| Formula | Symmetry | System | Functional | Result | measured |
|---|---|---|---|---|---|
| Al1 Ge2 Sb1 Te5 | P3m1 | - | rev-vdW-DF2 | lattice constant a 4.184 Å; lattice constant c 16.89 Å | - |
| Au1 F4 K1 | I4/mcm | - | PBE | lattice constant a 6.218 Å; lattice constant c 11.50 Å | a = 5.99, c = 11.38 Å (powder diffraction) |
| Al5 As3 Ga1 N3 | P3m1 | Hg atom occupying an Al lattice site (Hg_Al) (site 5 of 5), doped with 20% mercury | r2SCAN | lattice constant a 3.596 Å; lattice constant c 18.18 Å; mean distance from the doped site to its 3 nearest neighbours 2.239 Å; change in volume per atom 6.410 % | - |
| Pt2SSe3 | Pm | - | rev-vdW-DF2 | lattice constant a 4.968 Å; lattice constant b 3.731 Å; lattice constant c 6.468 Å | - |
| beta-CuCl | - | - | PBE | lattice constant a 3.812 Å; lattice constant c 6.317 Å; density 4.137 g/cm³; mean distance to the nearest neighbour 2.328 Å; shortest distance between two atoms 2.328 Å | a = 3.91, c = 6.42 Å (wurtzite, high-temperature phase); CuCl (cubic, F-43m): density = 4.14 g/cm³ (298 K) |
| Hf1 O4 W1 | Cmmm | - | PBEsol | lattice constant a 6.770 Å; lattice constant b 6.946 Å; lattice constant c 3.019 Å; density 9.975 g/cm³; mean distance to the nearest neighbour 2.025 Å; shortest distance between two atoms 1.997 Å | - |
| Ti3 Zr2 | Cm | Ta atom occupying a Ti lattice site (Ta_Ti) (site 2 of 6), on 1 of 18 sublattice sites | PBEsol | lattice constant a 10.96 Å; lattice constant b 3.083 Å; lattice constant c 11.30 Å; mean distance from the doped site to its 12 nearest neighbours 2.981 Å; change in volume per atom 0.120 % | - |
| Cu1 Mg1 Zn1 | Imma | Cd atom occupying a Mg lattice site (Cd_Mg), doped with 8.33% cadmium | PBEsol | lattice constant a 4.983 Å; lattice constant b 5.059 Å; lattice constant c 7.010 Å; mean distance from the doped site to its 16 nearest neighbours 2.968 Å; change in volume per atom -0.028 % | - |
| Bi3 Ga1 In3 Sb1 | Pmm2 | Sn atom occupying an In lattice site (Sn_In) (site 2 of 3), doped with 16.7% tin | rev-vdW-DF2 | lattice constant a 4.884 Å; lattice constant b 4.887 Å; lattice constant c 9.775 Å; mean distance from the doped site to its 12 nearest neighbours 3.511 Å; change in volume per atom 0.707 % | - |
| InGaN2 | Pmc21 | - | PBEsol | lattice constant a 3.339 Å; lattice constant b 5.844 Å; lattice constant c 5.451 Å | - |
| Nb1 S4 V1 | P-6m2 | Ru atom occupying a Nb lattice site (Ru_Nb), on 1 of 4 sublattice sites | rVV10 | lattice constant a 3.265 Å; lattice constant c 12.14 Å; mean distance from the doped site to its 6 nearest neighbours 2.431 Å; change in volume per atom -1.930 % | - |
| Al1 Cu2 In1 O4 | P-1 | Ge atom occupying an Al lattice site (Ge_Al), on 1 of 4 sublattice sites | PBE | lattice constant a 3.113 Å; lattice constant b 5.549 Å; lattice constant c 6.069 Å; mean distance from the doped site to its 6 nearest neighbours 2.001 Å; change in volume per atom 2.300 % | - |